compound & symmetry & experiment & theory & result \\
\hline
orthorhombic BaMnO3 & Pnma, #62 & BaMnO3 (hexagonal, P63/mmc): ordered moment 3 μB (for Mn, 1.8 K) & hybrid DFT (HSE06) & site magnetic moment (max.) 2.55 μ_B; spontaneous magnetization 0.00 T; energetic preference for ferromagnetism over the lowest-lying alternative ordering -107 meV per magnetic atom \\
orthorhombic CrO2 & Pbcn, #60 & CrO2 (P42/mnm): highest zone-centre phonon 682 cm⁻¹ (polarized Raman spectroscopy) & r²SCAN, harmonic & r2SCAN frequency of the lowest optical mode at Γ (negative values denote imaginary frequencies) 199 1/cm; highest Γ-point phonon frequency without LO-TO splitting (r2SCAN) 637 1/cm; minimum r2SCAN phonon frequency at cell-doubling zone-boundary points (negative if imaginary) 127 1/cm; max. imag. phonon freq. (r2SCAN, listed as negative, 0 if none) 0 1/cm; maximum phonon wavenumber at the r2SCAN level 637 1/cm; mean phonon wavenumber at the r²SCAN level 407 1/cm \\
Zr2InC MAX phase & P6_3/mmc, #194 & - & DFT-PBEsol & net spin moment 0.00 μB per atom \\
monoclinic In2Ga2AsP3 & C2, #5 & - & DFT (r2SCAN) & net spin moment 0.00 μB per atom \\
rhombohedral KIO3 & R3c, #161 & - & G0W0 from r²SCAN (with r²SCAN's spin-orbit coupling added) & calculated G0W0+SOC direct band gap 5.05 eV; calculated minimum direct gap minus fundamental gap from G0W0 with spin-orbit coupling 0.00 eV \\
Y3SnN4 & Pm-3m & - & DFT (r2SCAN) & net spin moment 0.00 μB per atom \\
orthorhombic CaYbCdSb2 & Cmc2_1, #36 & - & r²SCAN+rVV10 & modulus of rigidity 24 GPa; Young's modulus of elasticity 59 GPa \\
CrTi2VO5N & P1 & - & hybrid DFT (HSE06) & calculated bandgap 1.25 eV \\